DFT results

Formula, Space group, System, Theory, Result, measured
Mo3C, Cmcm, at 6 GPa, DFT-PBE, DOS near EF (about ±0.2 eV) 0.651 states/eV per atom, -
Ba2TiSnO6, No. 225, (001) in-plane biaxial strain of -0.8%, DFT-PBEsol, ρ_calc 6.800 g/cm3; average nearest-neighbour interatomic distance 2.148 Å; shortest Ti–neighbor distance in the first coordination shell 1.955 Å; longest Ti–neighbour distance in the first coordination sphere 1.983 Å; strain component in the direction normal to (001) 0.551 %, -
Zn2NCl, P3m1, +2% biaxial strain in the (0001) plane, PET-MAD-S 1.6+D3(BJ) (machine-learned potential), V/N 16.7 Å3/atom, -
Co3SeSn2S, No. 160, -, DFT (LDA), DOS near EF (about ±0.2 eV) 0.622 states/eV per atom; spin polarisation near the Fermi level 20.94 %; maximum site-projected spin moment 0.210 μB, -
calcite-type MgCO3, -, -, DFT-PBEsol, V/N 9.3 Å3/atom, volume 9.30 Å³/atom (diffraction)
Sr2PbNbO6, No. 123, -, MACE-MPA-0 (machine-learned potential), lowest optical-branch frequency at the BZ center (negative for an imaginary mode) -208.6 cm^-1, -
PtNi3Al4, No. 123, -, DFT-PBEsol, V/N 12.4 Å3/atom, -
MgZnO2, No. 156, (0001) in-plane biaxial strain of -1.5%, DFT-PBEsol, lowest optical-branch frequency at the BZ center (negative for an imaginary mode) 124.6 cm^-1; average high-frequency dielectric constant 3.776; orientationally averaged refractive index in the long-wavelength limit 1.943, -